Co5Cu7 (Cmmm) by DFT (r2SCAN) -> average volume per atom 11 Å³/atom
BaBF5 (Pmn21) by PET-MAD-S 1.6 (machine-learned potential) -> average volume per atom 14 Å³/atom
BrCl3Cs2Yb (Immm) by DFT (PBEsol) -> average volume per atom 36 Å³/atom
Li2WO4-IV (C2/c) by hybrid DFT (HSE06) -> average volume per atom 10 Å³/atom; vs lab value: volume 10.36 Å³/atom (diffraction)
CuTaTiV3 (R3m) by PET-OMAD-S (machine-learned potential) -> average volume per atom 14 Å³/atom
AlAs3GaIn2P (Cm) by DFT (PBEsol) -> average volume per atom 25 Å³/atom
Ti4TlIn3Sn4 (Cm) by PET-OMat-S (machine-learned potential) -> average volume per atom 21 Å³/atom
Ca4PbTe5 (I4/mmm) by DFT (r2SCAN) -> average volume per atom 33 Å³/atom
Al2CoCu2PtTa2 (P-4m2) by hybrid DFT (HSE06) -> average volume per atom 14 Å³/atom
PdNiAuIn2 (P3m1) by DFT (PBEsol) -> average volume per atom 18 Å³/atom
GaIn2Zr5 (I4/mcm) by DFT (r2SCAN) -> average volume per atom 22 Å³/atom
MgRhSi2 (Cmcm) by DFT (r2SCAN) -> average volume per atom 15 Å³/atom